Calculated properties

Formula, Symmetry, experiment, Method, Spin magnetization [T]
IrRuMnHf, "F4̄3m, no. 216", -, r²SCAN with spin–orbit coupling, 0.80
rhombohedral Y2Fe17, R-3m, "saturation moment per atom 1.737 μB (10 K, neutron powder diffraction)", r²SCAN with spin–orbit coupling, 1.92
ZnCo₂La, "R3m, no. 160", -, r²SCAN with spin–orbit coupling, 0.45
SnCoFeTa, "F4̄3m, no. 216", -, r²SCAN with spin–orbit coupling, 0.41
Ga₂Ni₂₁B₆, "Fm3̄m, no. 225", -, r²SCAN with spin–orbit coupling, 0.08
GaAgFe, "P4/nmm, no. 129", -, r²SCAN with spin–orbit coupling, 0.65
ScFeCo4, F-43m, -, r²SCAN with spin–orbit coupling, 1.41
Cr₄ZnCuTe₈, "F4̄3m, no. 216", -, r²SCAN with spin–orbit coupling, 0.38
Fe₄TiSc, "F4̄3m, no. 216", -, r²SCAN with spin–orbit coupling, 0.95
Zn₂AgMn, "Fm3̄m, no. 225", -, r²SCAN with spin–orbit coupling, 0.77
Zn₄VNb, "F4̄3m, no. 216", -, r²SCAN with spin–orbit coupling, 0.10
Fr2KRuF6, Fm-3m, -, r²SCAN with spin–orbit coupling, 0.06
Zn₈Cr, "I4/mmm, no. 139", -, r²SCAN with spin–orbit coupling, 0.33
CrMn2Fe, Fm-3m, -, r²SCAN with spin–orbit coupling, 0.93
Co₂MnV, "Fm3̄m, no. 225", -, r²SCAN with spin–orbit coupling, 1.45
Sc2CoNi, Fm-3m, -, r²SCAN with spin–orbit coupling, 0.20